Computed values

Calculations on IrRu5 (space group P-6m2) (+2.4% uniaxial strain along [1-100]) with MACE-MPA-0 (machine-learned potential) yield a volume per atom of 14.1 Å³ per atom. With PBE, we obtain for α-Zn3P2 (+1.6% uniaxial strain along [100]) a volume per atom of 18.9 Å³ per atom. Experiment gives unstrained Zn3P2 (P42/nmc) a volume of 18.59 Å³/atom (diffraction). Calculations on LiF2H (space group R-3m) with PBE yield a computed lowest direct band-gap energy E_dir of 8.235 eV. Calculations on orthorhombic GeS with RPBE (remark: doubtful: it includes the strain energy of another functional's geometry) yield an energy relative to the rock-salt phase of -44.81 meV/atom. Calculations on AlSc2BN4 (space group Pm) with PET-OMat-S (machine-learned potential) yield a volume per atom of 10.1 Å³ per atom. Calculations on SnTiS4 (space group I-4m2) (at 4.5 GPa) with HSE06 yield a computed lowest direct band-gap energy E_dir of 1.280 eV. With MACE-MPA-0 (machine-learned potential), we obtain for Pt2Pd3Fe5 (space group R-3m) a ΔH_f of -0.01 eV atom⁻¹. Calculations on cubic Ti2C (+1.5% biaxial strain in the (001) plane) with PET-OMat-S (machine-learned potential) yield a volume per atom of 13.5 Å³ per atom. Calculations on Al3SbAs2 (space group P3m1) with PBEsol yield an elastic tensor component C13 of 34.37 GPa, an elastic tensor component C33 of 127.2 GPa and an elastic tensor component C44 of 30.43 GPa. Calculations on NbTaLi2O6 (space group R3) (+1.5% biaxial strain in the (0001) plane) with WC yield a computed electronic band gap of 3.34 eV. With PBEsol, we obtain for SnGa2NiO6 (space group P-6m2) a ΔH_f of -1.35 eV atom⁻¹. Calculations on Hf2ZrNbO8 (space group Amm2) (+4.5% shear strain between [001] and [010]) with vdW-DF-cx (remark: doubtful) yield an electronic density of states near the Fermi level (within about 0.4 eV) of 0.300 states/eV per atom. With SevenNet-0 (machine-learned potential), we obtain for ZnCuO2 (space group P-4m2) a volume per atom of 12.1 Å³ per atom. Calculations on V6CN2 (space group P312) with PBEsol yield a mass density of 6.202 g/cc, an average nearest-neighbor distance of 1.974 Å, an a-axis length of 4.886 Å, a c lattice constant of 4.477 Å and an average V-site bond length (3 nearest neighbors) of 1.980 Å. With PBE+D3(BJ), we obtain for VW3S7Se (space group P3m1) (+2% biaxial strain in the (0001) plane) a total magnetic moment per atom of 0.06 μB/atom. With Stillinger-Weber (force field), we obtain for Hg2Cd4SeS5 (space group P3m1) (+4.5% biaxial strain in the (11-20) plane) an elastic strain energy of 37.22 meV/atom and an average of the two in-plane principal stresses (tension taken as positive) of 5.001 GPa. Calculations on Al3Y2BN6 (space group Cm) (at 6 GPa) with r2SCAN yield an electron effective mass m* of 1.30 m_0. With PBEsol, we obtain for La2AsO2 (space group I4/mmm) a volume per atom of 20.7 Å³ per atom. Calculations on ordered Sn0.25Si0.75 (space group Pmma) (+4.5% uniaxial strain along [010]) with WC (remark: doubtful: the k-mesh, or the interpolation on it, may be too coarse) yield an electronic density of states near the Fermi level (within about 0.2 eV) of 0.162 states/eV per atom. With PBE, we obtain for Fe2Zr9P4 (space group P4/mbm) a total magnetic moment per atom of 0.00 μB/atom. Calculations on CrTiCN (space group R3m) with AM05 yield an electronic density of states near the Fermi level (within about 0.2 eV) of 0.772 states/eV per atom, a mean Fermi speed of 2.050 10⁵ m/s, a DOS spin polarization near E_F of 41.95 % and a highest spin magnetic moment among all atomic sites of 1.022 Bohr magnetons. Calculations on NbMoRuCo (space group Pmmm) (-2.4% biaxial strain in the (001) plane) with PBEsol yield an electronic density of states near the Fermi level (within about 0.2 eV) of 1.034 states/eV per atom, a mean Fermi speed of 4.353 10⁵ m/s and an average of the two in-plane principal stresses (tension taken as positive) of -6.987 GPa. Calculations on ordered Ge0.5Si2.5N4 (space group Pm) (+2.25% shear strain between [001] and [010]) with PBE yield a hole effective mass (harmonic mean over directions) of 1.103 m_0, an elastic strain energy of 1.597 meV/atom and a shear stress σ_s of 2.061 GPa. Calculations on B11 CuTi with AM05 yield a ΔH_f of -0.14 eV atom⁻¹. As measured, CuTi (P4/nmm) has a formation enthalpy of -22.25 kJ/mol (calorimetry). Calculations on MnVAsBi (space group P3m1) with r2SCAN yield a total magnetic moment per atom of 1.15 μB/atom. With r2SCAN, we obtain for TaTiO4 (space group Cmmm) (on the lattice of YTaO4) a total magnetic moment per atom of 0.17 μB/atom. Calculations on ordered Sn0.75Si0.25 (space group P-4m2) (-4.5% biaxial strain in the (100) plane) with GFN1-xTB (tight binding) yield a volume per atom of 29.4 Å³ per atom. Calculations on Cd3Hg3SeTe5 (space group P3m1) with r2SCAN yield a mass density of 6.667 g/cc, an average nearest-neighbor distance of 2.800 Å, an a-axis length of 4.594 Å, a c lattice constant of 22.57 Å and an average Cd-site bond length (4 nearest neighbors) of 2.811 Å. Calculations on KCrAs2S7 (space group C2) (+2.4% biaxial strain in the (001) plane, other dimensions held) with PBEsol (remark: doubtful) yield a hole effective mass (harmonic mean over directions) of 2.821 m_0. With PBEsol, we obtain for CsKH6PbO6 (space group R3) a volume per atom of 11.7 Å³ per atom. With PBE, we obtain for AlB4Sb5 (space group R3m) a ΔH_f of 0.38 eV atom⁻¹. Calculations on La2VMoN4 (space group P-6m2) with PBE yield a computed electronic band gap of 0.00 eV.